SnCu4P4 (P-43m) | PET-MAD-S 1.6 (machine-learned potential) | bulk modulus 88 GPa
antifluorite Mg2Ge (Fm-3m) | CHGNet 0.3.0 (machine-learned potential) | bulk modulus 64 GPa; vs experimental value: bulk modulus 54.6 GPa (Voigt average from measured stiffnesses)
NbTaAsSb (Pc) | PET-OMat-S (machine-learned potential) | bulk modulus 146 GPa
AlCd2Ni (Pm) | MACE-MPA-0 (machine-learned potential) | bulk modulus 55 GPa
GaPO4 (I-4) | r²SCAN | bulk modulus 26 GPa
half-Heusler ScNiSb (F-43m) | PET-OMat-S (machine-learned potential) | bulk modulus 104 GPa
AlGaPSb (Pmm2) | PET-OMat-S+D3(BJ) (machine-learned potential) | bulk modulus 65 GPa
Sn (P63/mmc) | PET-OMAD-S (machine-learned potential) | bulk modulus 41 GPa; vs experimental value: Sn (I41/amd): bulk modulus 52 GPa (commercial purity)
MoVTiN3 (P3m1) | SevenNet-0 (machine-learned potential) | bulk modulus 349 GPa
ScSrB4C4 (P4/m) | PET-OMAD-S (machine-learned potential) | bulk modulus 158 GPa
Al2CuAg (P-6m2) | PET-OMat-S (machine-learned potential) | bulk modulus 99 GPa
ordered Ta0.5Nb0.5Co3 (P4/mmm) | SevenNet-0 (machine-learned potential) | bulk modulus 225 GPa
rock-salt VC (Fm-3m) | GGA-PBEsol | bulk modulus 324 GPa
Sn3CGe2 (P3m1) | DFT-LDA | bulk modulus 70 GPa
CuAuLi4Sb2 (R3m) | GGA-PBEsol | bulk modulus 60 GPa
CsCl-type TlI (Pm-3m) | PET-MAD-S 1.6 (machine-learned potential) | bulk modulus 18 GPa; vs experimental value: TlI (Cmcm): bulk modulus 17.1 GPa
Cu6TaTi (Pmm2) | PET-MAD-S 1.6 (machine-learned potential) | bulk modulus 156 GPa
diamond (C) | SevenNet-l3i5 (machine-learned potential) | bulk modulus 451 GPa; vs experimental value: bulk modulus 444 GPa (diamond, 298 K, isothermal, Reuss, from equation of state)
ZnSn2O3 (Cmm2) | SevenNet-l3i5+D3(BJ) (machine-learned potential) | bulk modulus 30 GPa
rock-salt HfN (Fm-3m) | GGA-PBE | bulk modulus 273 GPa; vs experimental value: bulk modulus 260 GPa
cubic perovskite SnPbO3 (Pm-3m) | GGA-PBEsol | bulk modulus 163 GPa
Sn3S2Se4 (Cm) | PET-OMat-S+D3(BJ) (machine-learned potential) | bulk modulus 35 GPa
Si2CO2 (I-4m2) | MACE-MPA-0+D3(BJ) (machine-learned potential) (remark: doubtful: it relaxed to a cell whose proportions differ from the given one's by over 8%) | bulk modulus 78 GPa
ZnCd3Te4 (P-43m) | PBEsol+D3(BJ) | bulk modulus 49 GPa
AuCuAg (I4mm) | PET-OMAD-S (machine-learned potential) | bulk modulus 139 GPa
BiSb (R3m) | GGA-PBE | bulk modulus 32 GPa
rock-salt SnSe (Fm-3m) | GGA-PBEsol | bulk modulus 55 GPa; vs experimental value: SnSe (alpha-SnSe, GeS type, orthorhombic Pnma): bulk modulus 31.1 GPa (synchrotron powder XRD in DAC)
L12 Ir3Ta | GGA-PBE | bulk modulus 325 GPa
SnSi2 (P-3m1) | GFN1-xTB (tight binding) | bulk modulus 68 GPa
VB (Fm-3m) | SevenNet-0 (machine-learned potential) | bulk modulus 247 GPa
Pb6C5Ge (Pmm2) | PET-OMAD-S (machine-learned potential) | bulk modulus 79 GPa
SnPbSi2O8 (Pmmm) | MACE-MPA-0 (machine-learned potential) | bulk modulus 185 GPa